First-principles data

Calculations on SrNi5As3 in Cmcm (compare: elements) with DFT-LDA yield a V0 (LDA) of 14.20 Å3/atom and a LDA formation energy of -0.589 eV atom⁻¹. In experiments on Pb2O3 (P21/c), the volume is 15.28 Å³/atom (diffraction) and the formation enthalpy is -491.7 kJ/mol (298 K). With DFT-LDA, we obtain for Pb2O3 in P21/c (compare: mixture) a V0 (LDA) of 14.89 Å3/atom and a LDA formation energy of -1.207 eV atom⁻¹. With DFT-LDA, we obtain for LaPdSb2 in P4/nmm (compare: mixture) a V0 (LDA) of 24.28 Å3/atom and a LDA formation energy of -0.915 eV atom⁻¹. With DFT-LDA, we obtain for Mo2BC in Cmcm (compare: mixture) a V0 (LDA) of 10.01 Å3/atom and a LDA formation energy of -0.343 eV atom⁻¹. With DFT-LDA, we obtain for Ti2NbO6 in P-31m (compare: mixture) a V0 (LDA) of 10.29 Å3/atom, a LDA formation energy of -3.204 eV atom⁻¹ and a maximum atomic moment m_max within the LDA of 0.00 Bohr magnetons. Calculations on MgTiRh in P4/nmm (compare: mixture) with DFT-LDA yield a V0 (LDA) of 15.48 Å3/atom and a LDA formation energy of -0.576 eV atom⁻¹. Measurements on Fe2CuGe2 (Pmma) find a volume of 13.39 Å³/atom (diffraction). Calculations on Fe2CuGe2 in Pmma (compare: mixture) with DFT-LDA yield a V0 (LDA) of 12.21 Å3/atom, a LDA formation energy of -0.145 eV atom⁻¹ and a maximum atomic moment m_max within the LDA of 0.96 Bohr magnetons. Experimentally, NaTa3N5 (Cmcm) has a volume of 11.69 Å³/atom (diffraction). Calculations on NaTa3N5 in Cmcm (compare: mixture) with DFT-LDA yield a V0 (LDA) of 11.37 Å3/atom and a LDA formation energy of -1.275 eV atom⁻¹. Calculations on TiV3C in Pnma (compare: elements) with DFT-LDA yield a V0 (LDA) of 11.42 Å3/atom and a LDA formation energy of -0.334 eV atom⁻¹. Calculations on Sc8CN3 in R-3m (compare: mixture) with DFT-LDA yield a V0 (LDA) of 15.43 Å3/atom and a LDA formation energy of -1.297 eV atom⁻¹. Experiment gives V3Si (Pm-3n) a volume of 13.15 Å³/atom (diffraction) and a formation enthalpy of -150.62 kJ/mol (298 K). With DFT-LDA, we obtain for cubic V3Si (compare: elements) a V0 (LDA) of 12.22 Å3/atom, a LDA formation energy of -0.512 eV atom⁻¹ and a maximum atomic moment m_max within the LDA of 0.00 Bohr magnetons. Experimentally, Lu (P63/mmc) has a volume of 29.50 Å³/atom (diffraction). Calculations on hcp Lu (compare: elements) with DFT-LDA yield a V0 (LDA) of 25.98 Å3/atom, a LDA formation energy of 0.000 eV atom⁻¹ and a maximum atomic moment m_max within the LDA of 0.00 Bohr magnetons.